Computed values

According to GFN1-xTB (tight binding), B₅N₂As₃ in #44 (at 8 GPa) has a volume of 9.7 Å³/atom.
According to PET-MAD-S 1.6 (machine-learned potential), YInSiMoS₈ in #119 (remark: without LO-TO splitting) has a top optical phonon of 538 cm-1.
At the DFT-PBEsol level, YSc2N3 in Immm (+1% uniaxial strain along [100]) shows an energy relative to the unstrained cell of 1.243 meV/atom and a uniaxial stress, positive in tension of 3.450 GPa.
According to DFT (LDA), SbBN₂ in #164 has a calculated band gap of 1.51 eV.
According to HSEsol, Sn₄S₃Se₅ in #8 (+2% biaxial strain in the (100) plane, other dimensions held) has a calculated smallest direct gap of 1.256 eV.
At the PET-OMAD-S+D3(BJ) (machine-learned potential) level, LiCaP in P-62m shows a shear modulus (Hill average) of 47.17 GPa, a Young's modulus (Hill average) of 110.8 GPa, an elastic constant C11 of 103.2 GPa, an elastic constant C12 of 19.80 GPa, an elastic constant C13 of 35.43 GPa and an elastic constant C33 of 129.2 GPa.
According to DFT (LDA), a sheet of InScSTe₂ (+1% biaxial strain in its plane) (remark: doubtful) has an ionization energy of 5.20 eV.
According to DFT (LDA), SnPbO₂ in #36 (at 1 GPa) has a calculated smallest direct gap of 1.598 eV.
At the PET-OMat-S (machine-learned potential) level, wurtzite SiGe in P63mc shows an energy of formation of 0.03 eV/atom.
At the DFT-PBEsol level, L10 NiFe in P4/mmm (+3% uniaxial strain along [001]) shows a volume of 10.9 Å³/atom. Experiment gives unstrained NiFe (P4/mmm) a volume of 11.49 Å³/atom (diffraction).
According to DFT-PBEsol, SnGe2Se3 in Cm has a density of 5.923 g/cm³, a mean distance to the nearest neighbour of 2.684 Å, a lattice constant a of 13.35 Å, a lattice constant b of 4.016 Å, a lattice constant c of 5.762 Å and a β of the conventional cell of 114.6 °.
At the DFT (r2SCAN) level, Al₂PSb in #156 (-1.5% uniaxial strain along [11-20], other dimensions held) shows a mean distance to the nearest neighbour of 2.445 Å, a shortest distance from Sb to its first shell of neighbours of 2.579 Å and a longest distance from Sb to its first shell of neighbours of 2.657 Å.
At the DFT-PBE level, GeSiN₂O in #8 shows a lattice constant a of 5.676 Å, a lattice constant b of 9.167 Å, a lattice constant c of 5.036 Å, a density of 3.669 g/cm³, a mean distance to the nearest neighbour of 1.722 Å and a β of the conventional cell of 90.52 °.
At the MACE-MPA-0 (machine-learned potential) level, HfZrN₂ in #43 shows a bulk modulus of 250 GPa.
According to DFT (LDA), PbZnBiCl in #187 (-1% biaxial strain in the (0001) plane) has a density of states within about 0.2 eV of the Fermi level of 0.258 states/eV per atom.
At the DFT-PBEsol level, Pb₂HfTiO₆ in #99 shows a hole mass (harmonic mean over directions) of 0.511 m_e, an elastic constant C11 of 266.7 GPa, an elastic constant C12 of 92.05 GPa, an elastic constant C13 of 88.60 GPa and an elastic constant C33 of 149.0 GPa.
According to SCAN, HfO₂ in #29 (+1.6% uniaxial strain along [010], other dimensions held) has a hole mass (harmonic mean over directions) of 1.835 m_e.
At the HSEsol level, a sheet of In₂GaBi₃S₉ (remark: doubtful) shows an electron affinity of 4.47 eV.
At the DFT-PBE level, Pb₃ZrTi₂O₉ in #35 (at 2.5 GPa) shows a lowest optical phonon at the zone centre (negative if imaginary) of 43.81 cm⁻¹.
According to PW91, FeCoZnSi in #216 (at 6 GPa) has a density of states at the Fermi level of 1.321 states/eV per atom, a mean Fermi velocity of 2.110 10⁵ m/s, a spin polarisation near the Fermi level of -69.43 % and a largest spin moment on one atom of 2.257 μB.
At the SevenNet-0 (machine-learned potential) level, HfTaTiN₃ in #44 shows a volume of 10.8 Å³/atom.
At the PET-MAD-S 1.6 (machine-learned potential) level, WTaAl₂ in #156 shows a volume of 16.3 Å³/atom.
According to GFN1-xTB (tight binding), HfSi5N8 in Pm has a volume of 12.0 Å³/atom.
At the WC level, Mg₅ZnO₆ in #12 shows a calculated band gap of 3.43 eV.